First-principles data

- MnCoPd3Ni3 (P4mm): GGA-PBE volume 13.0 Å³/atom
- Ge3As4 (P-43m): GGA-PBE volume 24.1 Å³/atom
- ordered Ba0.5Ca0.5CdO2 (P4/mmm): MACE-MPA-0 (machine-learned potential) volume 16.5 Å³/atom
- HfW2N3 (P2/m), at 2.5 GPa: GGA-PBEsol volume 10.5 Å³/atom
- YNbO4 (P-4m2), at 6 GPa: revPBE volume 11.7 Å³/atom; vs experimental value: YNbO4 (C2/c) at ambient pressure: volume = 12.36 Å³/atom (diffraction)
- LiBiGe2O6 (P4/mmm), at 6 GPa: GGA-PBE volume 10.6 Å³/atom
- IrNiGeSi (Pmc2_1), +3.6% uniaxial strain parallel to [001]: PET-OMat-S (machine-learned potential) volume 14.1 Å³/atom
- GaP (Pa-3): PET-OMat-S (machine-learned potential) volume 19.2 Å³/atom; vs experimental value: GaP (F-43m): volume = 20.24 Å³/atom (diffraction)
- Ba3BPO7 (P6_3mc), -1.5% uniaxial strain parallel to [0001]: GGA-PBE volume 16.4 Å³/atom
- famatinite-type Ga0.75Al0.25As, +1.5% (100) biaxial strain: PET-OMat-S (machine-learned potential) volume 24.1 Å³/atom
- ordered CdS0.5Se0.5 (R-3m): SevenNet-0 (machine-learned potential) volume 22.3 Å³/atom
- ordered Ta0.25Nb0.75O2 (Pmmm), +0.5% (001) biaxial strain: GGA-PBEsol volume 11.8 Å³/atom
- ordered InSb0.5As0.5 (P-4m2), at 4 GPa: GGA-PBE volume 30.5 Å³/atom
- YAl3O6 (R-3): GGA-PBEsol volume 10.9 Å³/atom
- MgZn2S3 (Cm), Imm2 configuration: PET-OMat-S (machine-learned potential) volume 21.2 Å³/atom
- Y3Sc2GaN6 (P2/m): PET-OMat-S (machine-learned potential) volume 13.1 Å³/atom
- fully lithiated graphite (LiC6), +1.5% (0001) biaxial strain: PET-OMAD-S (machine-learned potential) volume 8.6 Å³/atom
- ordered Sn0.5Ge0.5O2 (Cmmm), +1% uniaxial strain parallel to [100]: rigid-ion Morse (force field) volume 10.7 Å³/atom
- HfSiO4 (I-4m2), -0.75% (001) biaxial strain: SevenNet-l3i5 (machine-learned potential) volume 11.4 Å³/atom; vs experimental value: unstrained HfSiO4 (I41/amd): volume = 10.73 Å³/atom (diffraction)
- Y2CdZrO6 (P2_1/c): GGA-PBE volume 14.1 Å³/atom
- SnGe2O6 (C222), at 2.5 GPa: LDA volume 17.3 Å³/atom
- GeSi2O6 (C2), +0.5% (001) biaxial strain: r²SCAN volume 13.1 Å³/atom
- LaYO3 (P3m1), +0.75% (10-10) biaxial strain: WC volume 14.8 Å³/atom
- ordered GeS0.5Se0.5 (R-3m): r²SCAN volume 20.7 Å³/atom
- Cd5ZnS2Se4 (P3m1): PBE+D3 volume 26.1 Å³/atom
- GeSi11 (P-4m2), +2.4% biaxial strain in the (001) plane: LDA volume 20.3 Å³/atom
- ordered Ta0.5Nb0.5C (R-3m): PET-OMat-S (machine-learned potential) volume 11.3 Å³/atom
- La2Au4CdGe (R-3m), +0.8% (10-10) biaxial strain: GGA-PBEsol volume 22.3 Å³/atom
- PdIr3GeSi (Pmma), at 3 GPa: GGA-PBE volume 14.4 Å³/atom
- HfTiSe4 (Pc): GGA-PBE volume 22.0 Å³/atom
- Ag2TaSbO6 (R-3): SevenNet-l3i5 (machine-learned potential) volume 12.3 Å³/atom
- NbSiCSn (P3m1): rVV10 volume 17.2 Å³/atom